DFT results

Calculations on WSTe (space group P-3m1, #164) with rev-vdW-DF2 yield a calculated band gap of 0.2 eV.

Calculations on Cu<sub>7</sub>Zn (space group P2/m, #10) with PET-OMAD-S (machine-learned potential) yield a lowest optical phonon at the zone centre (negative if imaginary) of 79.61 cm⁻¹.

With GGA-PBEsol, we obtain for TiO<sub>2</sub>-II (space group Pbcn, #60) (uniaxially strained by -0.8% along [001]) a calculated smallest direct gap of 2.705 eV. In the lab, unstrained TiO2 (anatase, I41/amd) shows a smallest direct gap of 3.98 eV (experiment quoted from earlier work).

With GGA-PBE, we obtain for a freestanding sheet of HfSSe a lowest optical phonon at the zone centre (negative if imaginary) of 107.2 cm⁻¹.

With DFT-LDA, we obtain for face-centered cubic Hf a density of states within about 0.2 eV of the Fermi level of 1.441 states/eV per atom, a mean Fermi velocity of 4.831 10⁵ m/s, a Drude plasma energy (mean over directions) of 6.695 eV and a resistivity times mean free path, ρλ (mean over directions) of 5.760 10⁻¹⁶ Ω m².

With GGA-PBE, we obtain for SiO<sub>2</sub> (space group I4<sub>1</sub>/amd, #141) an energy relative to the C2 structure of 208.2 meV/atom.

With GGA-PBEsol, we obtain for TaWO4 (space group Pmn21) (remark: doubtful: it includes the strain energy of another functional's geometry) an energy of formation of -2.3 eV/atom.

Calculations on HfGeSi2O8 (space group P3m1) with PBE0@PBE yield a calculated smallest direct gap of 6.683 eV.

Calculations on TmFe2In (space group Fm-3m) with PBE+U yield a net moment of 1.4 μB/atom.

With MS2, we obtain for TaSiC<sub>2</sub> (space group P6<sub>3</sub>mc, #186) (remark: doubtful: it includes the strain energy of another functional's geometry) an energy of formation of 0.2 eV/atom.

Calculations on MnNi<sub>2</sub> (space group I4/mmm, #139) with MEAM (force field) (remark: not the ground state) yield a lowest optical phonon at the zone centre (negative if imaginary) of 173.8 cm⁻¹.

With GGA-PBEsol, we obtain for W<sub>2</sub>C (space group Pbcn, #60) (uniaxially strained by +1.6% along [001]) a density of states within about 0.4 eV of the Fermi level of 0.468 states/eV per atom, an energy relative to the unstrained cell of 3.909 meV/atom and a uniaxial stress, positive in tension of 6.489 GPa.

Calculations on TiCl<sub>2</sub> (space group P-3m1, #164) with DFT-LDA yield a volume of 18 Å³/atom.

Calculations on Pd<sub>5</sub>Co<sub>3</sub>Ni<sub>2</sub> (space group Cmmm, #65) with DFT-LDA yield a net moment of 0.9 μB/atom.

With r2SCAN meta-GGA, we obtain for WO<sub>3</sub> (space group Cmcm, #63) a calculated smallest direct gap of 2.111 eV. Experimentally, WO3 (P21/c) has a smallest direct gap of 3.5 eV (direct optical gap, photoelectrochemical).

With GGA-PBEsol, we obtain for ordered Ge<sub>0.75</sub>Si<sub>0.25</sub> (space group P3m1, #156) ([0001]–[11-20] shear strain: +2.25%) a lowest optical phonon at the zone centre (negative if imaginary) of 56.96 cm⁻¹.

With GFN1-xTB (tight binding), we obtain for SnSi4C5 (space group P3m1) (+0.8% biaxial strain in the (0001) plane) a volume of 12 Å³/atom.

Calculations on Zr4SiGe3 (space group Pmm2) with GGA-PBEsol yield an energy of formation of -0.6 eV/atom.

With r2SCAN meta-GGA, we obtain for ScCu<sub>2</sub>AlO<sub>4</sub> (space group P-3m1, #164) a mean electron mass of 0.63 m_e.

With PET-OMat-S (machine-learned potential), we obtain for ordered Sc<sub>0.5</sub>Al<sub>0.25</sub>In<sub>0.25</sub>N (space group C2, #5) a highest zone-centre vibration of the computed cell of 655.2 cm⁻¹ and an energy relative to the Pmm2 order of -11.21 meV/atom.

With GGA-PBEsol, we obtain for AgNiCu<sub>2</sub> (space group P4mm, #99) a mean Fermi velocity of 5.195 10⁵ m/s, a Drude plasma energy (mean over directions) of 5.902 eV, a Drude plasma energy (in the basal plane) of 5.862 eV, a Drude plasma energy (along c) of 5.981 eV, a resistivity times mean free path, ρλ (mean over directions) of 8.664 10⁻¹⁶ Ω m² and a resistivity times mean free path, ρλ (in the basal plane) of 8.295 10⁻¹⁶ Ω m².

Calculations on ScIn<sub>3</sub>Ga<sub>2</sub>N<sub>6</sub> (space group Cm, #8) with GGA-PBEsol yield a mean electron mass of 0.12 m_e.

Calculations on ScGa<sub>2</sub>AlS<sub>6</sub> (space group R3, #146) with GGA-PBEsol yield a density of 3.639 g/cm³, a mean distance to the nearest neighbour of 2.393 Å, a lattice constant a of 6.189 Å, a lattice constant c of 16.66 Å and a mean distance from the S site to its 4 nearest neighbours of 2.475 Å.

Calculations on Cs<sub>2</sub>CdPbBr<sub>6</sub> (space group P4/mmm, #123) (biaxial ε<sub>∥</sub> = +3%, (100) plane) with DFT-LDA yield a volume of 37 Å³/atom.

With vdW-DF-cx, we obtain for Li<sub>2</sub>CuP (space group Fm-3m, #225) an energy of formation of -0.3 eV/atom.

Calculations on Sn2Ge2Se3Te3 (space group Cm) (on the lattice of Pb2Ge2Se3Te3) with DFT-LDA yield a density of states within about 0.2 eV of the Fermi level of 0.446 states/eV per atom.

With rev-vdW-DF2, we obtain for hexagonal BN (uniaxially strained by +2.4% along [11-20]) an energy relative to the unstrained cell of 12.76 meV/atom and a uniaxial stress, positive in tension of 19.00 GPa.

With DFT-LDA, we obtain for KO<sub>3</sub>Cl (space group Pnma, #62) a volume of 16 Å³/atom. In the lab, it shows a volume of 17.35 Å³/atom (296 K, diffraction).

With DFT-LDA, we obtain for Si<sub>2</sub>CO<sub>6</sub> (space group C2, #5) (biaxial ε<sub>∥</sub> = -1.5%, (001) plane) a calculated smallest direct gap of 6.549 eV.

With GGA-PBE, we obtain for rhombohedral Al<sub>4</sub>C<sub>3</sub> (biaxial ε<sub>∥</sub> = +1.5%, (11-20) plane) a calculated smallest direct gap of 1.921 eV.

Calculations on a freestanding sheet of InScSTe<sub>2</sub> (+1% equibiaxial in-plane strain) with HSE06 hybrid DFT (remark: doubtful) yield an electron affinity of 4.5 eV.

With PET-OMat-S (machine-learned potential), we obtain for B<sub>3</sub>N<sub>2</sub>P (space group Imm2, #44) an energy of formation of -0.6 eV/atom.